| formula | symmetry | functional | PBEsol volume at 300 K including vibrational effects [Å³/atom] | observed |
|---|---|---|---|---|
| HoIrGe2 | Immm | PBEsol, at 300 K with vibrations | 18.57 | volume = 18.65 Å³/atom (diffraction) |
| Al4CO3S | Cmc21, No. 36 | PBEsol, at 300 K with vibrations | 13.63 | - |
| Pt4ThGe12 | Im-3, No. 204 | PBEsol, at 300 K with vibrations | 18.82 | - |
| Pd3NaH | Pm-3m, No. 221 | PBEsol, at 300 K with vibrations | 13.17 | - |
| CrB-type HfAl | Cmcm | PBEsol, at 300 K with vibrations | 18.66 | - |
| Nb5B3C | Cmcm, No. 63 | PBEsol, at 300 K with vibrations | 12.18 | - |
| Ni2P | P-62m | PBEsol, at 300 K with vibrations | 10.92 | volume = 11.17 Å³/atom (diffraction) |
| TaB | I41/amd | PBEsol, at 300 K with vibrations | 11.19 | TaB (Cmcm): volume = 11.21 Å³/atom (diffraction) |
| NbH2 | P63mc | PBEsol, at 300 K with vibrations | 7.75 | NbH2 (Fm-3m): volume = 7.92 Å³/atom (diffraction) |
| Bi6NdSr | Fm-3m, No. 225 | PBEsol, at 300 K with vibrations | 30.88 | - |
| rock salt praseodymium bismuthide | - | PBEsol, at 300 K with vibrations | 34.02 | - |
| HoSb (holmium antimonide) | Fm-3m, No. 225 | PBEsol, at 300 K with vibrations | 28.32 | volume = 28.79 Å³/atom (diffraction) |
| MgLi4P2 | R3m, No. 160 | PBEsol, at 300 K with vibrations | 15.34 | - |
| MgPd5As | P4/mmm | PBEsol, at 300 K with vibrations | 15.60 | - |
| MoP | P-6m2 | PBEsol, at 300 K with vibrations | 14.22 | volume = 14.35 Å³/atom (diffraction) |
| Bi3CuZr5 | P63/mcm, No. 193 | PBEsol, at 300 K with vibrations | 21.46 | volume = 22.81 Å³/atom (293 K, diffraction) |
| Pb3CaTe4 | Pm-3m, No. 221 | PBEsol, at 300 K with vibrations | 33.54 | - |
| Ni3Gd2B6 | Cmmm, No. 65 | PBEsol, at 300 K with vibrations | 10.54 | - |
| Tl4La3Ge | I4/mcm, No. 140 | PBEsol, at 300 K with vibrations | 28.39 | - |
| TiPrN2 | Pmmn, No. 59 | PBEsol, at 300 K with vibrations | 13.51 | - |
| Al7Ga2 | Cmmm, No. 65 | PBEsol, at 300 K with vibrations | 16.90 | - |
| Pt2PdZnO6 | Cmmm, No. 65 | PBEsol, at 300 K with vibrations | 11.15 | - |
| Nb6Zr3Ge2C7 | R-3m, No. 166 | PBEsol, at 300 K with vibrations | 13.02 | - |
| NaCl-type terbium arsenide | - | PBEsol, at 300 K with vibrations | 24.14 | volume = 24.73 Å³/atom (diffraction) |
| Pb2Hg2TmNa3 | Pn-3m, No. 224 | PBEsol, at 300 K with vibrations | 25.16 | - |
| Sn3GaHf5 | P63/mcm, No. 193 | PBEsol, at 300 K with vibrations | 20.37 | - |
| Pb2InYb2 | Cmmm, No. 65 | PBEsol, at 300 K with vibrations | 27.08 | - |
| Os3Th4 | I-43d, No. 220 | PBEsol, at 300 K with vibrations | 24.02 | - |
| Pr3InO | Pm-3m | PBEsol, at 300 K with vibrations | 24.70 | volume = 24.73 Å³/atom (120 K, diffraction) |
| Rh2TmP2 | P-3m1, No. 164 | PBEsol, at 300 K with vibrations | 16.47 | - |
| monoclinic aluminium niobate | C2/m, No. 12 | PBEsol, at 300 K with vibrations | 11.85 | - |
| ErPO4 | I41/amd | PBEsol, at 300 K with vibrations | 11.67 | volume = 11.73 Å³/atom (diffraction) |